PET-MAD-S 1.6 (machine-learned potential) predicts that InLiSSe (I212121, No. 24) (-3% uniaxial strain along [100]) has an energy relative to the unstrained cell of 1.680 meV/atom and a uniaxial stress, positive in tension of -0.711 GPa.
GAM predicts that In6PSb5 (C222) (+6.75% shear strain between [100] and [010]) has an energy relative to the unstrained cell of 13.39 meV/atom and a shear stress of 1.772 GPa.
PET-OMAD-S (machine-learned potential) gives ordered W0.8Mo0.2 (Fmmm, No. 69) (+2.4% uniaxial strain along [010]) a lowest optical phonon at the zone centre (negative if imaginary) of 72.80 cm⁻¹.
r²SCAN+D3(BJ) gives intermetallic Ba2Bi3 (Immm, No. 71) (+2% biaxial strain in the (001) plane) a calculated band gap of 0.00 eV. When unstrained Ba2Bi3 (Immm) is measured, the band gap is 0 eV (a metal, no gap).
WC predicts that intermetallic PtSn (P63/mmc, No. 194) (on the lattice of TiSn) has a density of states within about 0.2 eV of the Fermi level of 0.414 states/eV per atom and a mean Fermi velocity of 8.761 10⁵ m/s.
DFT (r2SCAN) predicts that magnesium vanadium oxide (Mg3V2O8) (Cmce, No. 64) (+3.6% uniaxial strain along [001], other dimensions held) has a static dielectric constant of 9.8. In experiments on unstrained Mg3V2O8 (Cmce), the static permittivity is 9.4 (ceramic, microwave frequency).
G0W0+BSE gives SrCa5O6 (C2/m) (-1.5% biaxial strain in the (001) plane) a refractive index at 589 nm with excitons of 1.939.
DFT-LDA predicts that lithium silver gallium selenide (LiAgGa2Se4) (I-42m, No. 121) has a volume of 22.5 Å³/atom.
DFT (PBEsol) predicts that SiN2 (Pa-3, No. 205) (+2.4% biaxial strain in the (001) plane, other dimensions held) has an energy relative to the unstrained cell of 21.41 meV/atom and a mean in-plane stress, positive in tension of 18.36 GPa.
DFT (PBEsol) predicts that intermetallic MgHfIrGa (F-43m, No. 216) has a bulk modulus of 158 GPa.
rev-vdW-DF2 predicts that cinnabar (HgS) (P3221) (+2% biaxial strain in the (0001) plane) has a volume of 25.3 Å³/atom. In experiments on unstrained HgS (P3221), the volume is 23.55 Å³/atom (diffraction).
HSE12s predicts that PdZr2 (I4/mcm) has a density of states within about 0.2 eV of the Fermi level of 0.833 states/eV per atom.